[PBEsol] SrZnF4 (space group #123): mean atomic volume = 13.0 Å³ per atom [measured: SrZnF4 (I41/a): volume = 14.42 Å³/atom (diffraction)]
[PET-OMat-S (machine-learned potential)] rutile GeO2 (space group P42/mnm), +2.25% biaxial strain in the (001) plane: strain energy = 8.357 meV per atom, mean in-plane normal stress in the tension-positive convention = 5.714 GPa